Calculated properties

Crystal; Space group; System; Functional; Remark; Result; experiment
monoclinic Pb2Se2VO8Cl; P2_1, #4; -; PBEsol; -; volume 15.5 Å³/atom; volume 15.75 Å³/atom (293 K, diffraction)
Au3SbBi2; P3m1; -; LAK; -; calculated band gap 0.00 eV; -
zinc blende aluminium phosphide; -; -; GFN1-xTB (tight binding); -; "shear modulus (Hill average) 37.87 GPa; Young's modulus (Hill average) 96.12 GPa; elastic constant C11 102.6 GPa; elastic constant C12 52.73 GPa; elastic constant C44 50.13 GPa; Poisson's ratio (Hill average) 0.269"; -
rhombohedral Al4Cd; R-3m, #166; uniaxial strain ∥ [11-20]: -1%; SevenNet-l3i5 (machine-learned potential); -; "energy relative to the unstrained cell 0.274 meV/atom; uniaxial stress, positive in tension -0.487 GPa"; -
SnGe3Si2N8; Pm; +0.5% biaxial strain in the (001) plane; LDA; -; "energy relative to the unstrained cell 0.544 meV/atom; mean in-plane stress, positive in tension 1.498 GPa"; -
cubic tantalum monocarbide; F-43m, #216; -; PBE; -; "density of states within about 0.2 eV of the Fermi level 0.354 states/eV per atom; mean Fermi velocity 7.014 10⁵ m/s"; -
Y2InGaO6; P-6m2; +1% biaxial strain in the (0001) plane; PET-OMAD-S (machine-learned potential); -; "energy relative to the unstrained cell 1.756 meV/atom; mean in-plane stress, positive in tension 2.098 GPa"; -
beta-gallium(III) nitride; -; -; BLYP; without LO-TO splitting; highest zone-center phonon 497 cm-1; highest zone-centre phonon 552 cm⁻¹
trigonal ordered Bi2Se0.5S0.5; P3m1, #156; -; rev-vdW-DF2; -; volume 30.2 Å³/atom; -
Co4HfZrSi4; Cmmm; +1.8% shear strain between [010] and [100]; PBEsol; -; "density of states within about 0.2 eV of the Fermi level 0.521 states/eV per atom; energy relative to the unstrained cell 1.632 meV/atom; shear stress 2.214 GPa"; -
orthorhombic Sn2NiCu5; Pmm2, #25; uniaxial strain ∥ [010]: -0.8%; SevenNet-0 (machine-learned potential); -; "energy relative to the unstrained cell 0.226 meV/atom; uniaxial stress, positive in tension -0.653 GPa"; -
monoclinic Ni2CoPtSi4; Pm, #6; same cell size and shape as PtPdNi2Si4; PBEsol; -; density of states within about 0.2 eV of the Fermi level 0.315 states/eV per atom; -
hexagonal Hf2N2S; P6_3/mmc, #194; -; r²SCAN+rVV10; -; hole mass (harmonic mean over directions) 0.448 m_e; -
monoclinic LN; C2/m, #12; (001) in-plane biaxial strain of -1%; PBE; -; "longest distance from O to its first shell of neighbours 2.073 Å; strain normal to the (001) plane -0.613 %"; -
tetragonal Al2NiTa; I-4m2, #119; uniaxial strain ∥ [110]: +2%; PBE; -; calculated band gap 0.00 eV; -
trigonal Sn4ZrS10; P-3m1, #164; under biaxial strain of +1.6% in the (0001) plane, other dimensions fixed; PBE+D3(BJ); -; "energy relative to the unstrained cell 5.329 meV/atom; mean in-plane stress, positive in tension 2.392 GPa"; -
HfZr2TiO8; P-4m2; at 4 GPa; MACE-MPA-0 (machine-learned potential); -; volume 11.0 Å³/atom; -
β-silicon nitride; -; -; PBEsol; -; "density 3.151 g/cm³; mean distance to the nearest neighbour 1.741 Å; lattice constant a 7.648 Å; lattice constant c 2.919 Å; mean distance from the Si site to its 4 nearest neighbours 1.744 Å"; density 3.202 g/cm³ (β, polycrystal), a = 7.595 Å (β)
Ba2CoReO6; Fm-3m; -; PBE+U; -; largest spin moment on one atom 2.313 μB; -
monoclinic ordered Sn0.25Ge0.75S; C2/m, #12; (001) in-plane biaxial strain of -1%; r²SCAN; -; "longest distance from Ge to its first shell of neighbours 3.070 Å; strain normal to the (001) plane 0.603 %"; -
Si8C7Ge; Pm; +1.2% uniaxial strain along [001]; r²SCAN; -; volume 11.5 Å³/atom; -
monoclinic HfGe3Si2N8; C2, #5; -; PET-MAD-S 1.6 (machine-learned potential); -; volume 11.2 Å³/atom; -
monoclinic ordered Mg0.5Zn0.5WO4; P2, #3; at 4 gigapascals; B3LYP; -; calculated smallest direct gap 4.723 eV; -
kesterite-type copper zinc tin sulfide; -; uniaxial strain ∥ [001]: +1.6%; PBE; doubtful: the gap is so narrow that the bands may be crossed or inverted; calculated band gap 0.10 eV; -
SnGeO4; Cmmm; +1.5% shear strain between [100] and [001]; PBEsol; -; calculated band gap 0.96 eV; -
rhombohedral lanthanum scandate; R-3c, #167; at 4 gigapascals; LDA; -; "lattice constant a 5.666 Å; lattice constant c 13.45 Å; density 6.179 g/cm³; mean distance to the nearest neighbour 2.102 Å; shortest distance from La to its first shell of neighbours 2.323 Å; longest distance from La to its first shell of neighbours 2.323 Å"; LaScO3 (perovskite, Pnma) at ambient pressure: density 5.786 g/cm³ (from unit-cell volume)
rock-salt LiCl; Fm-3m; -1% biaxial strain in the (001) plane; PBE; doubtful; hole mass (harmonic mean over directions) 1.161 m_e; -
rhombohedral NiWSi4; R-3m, #166; at 2.5 gigapascals; vdW-DF; -; calculated band gap 0.00 eV; -
sulvanite-type copper tantalum sulfide; -; -; PBE; without LO-TO splitting; highest zone-center phonon 408 cm-1; Cu3TaS4 (P-43m): highest zone-centre phonon 413 cm⁻¹ (nanostructure, Raman)
rock salt tin(II) telluride; -; -; PBEsol; -; "shear modulus (Hill average) 31.40 GPa; Young's modulus (Hill average) 77.34 GPa; elastic constant C11 137.7 GPa; elastic constant C12 3.19 GPa; elastic constant C44 17.80 GPa; longitudinal speed of sound in a polycrystal 3.695 km/s"; shear modulus 19.7 GPa (ultrasonic pulse echo), Young's modulus 51.2 GPa (ultrasonic pulse echo), C11 109.3 GPa (cubic, 293 K), C12 7.5 GPa (298 K), C44 11.72 GPa (298 K), longitudinal speed of sound 3.23 km/s (298 K)
orthorhombic SnPbCd2S4; Cmmm, #65; -; r²SCAN; -; volume 22.9 Å³/atom; -
orthorhombic Ni2FeCr; Pmmm, #47; (001) in-plane biaxial strain of +1.6%; PBE; -; "lattice constant a 2.554 Å; lattice constant b 3.694 Å; lattice constant c 4.930 Å; density 8.042 g/cm³; mean distance to the nearest neighbour 2.461 Å; shortest distance from Ni to its first shell of neighbours 2.456 Å"; -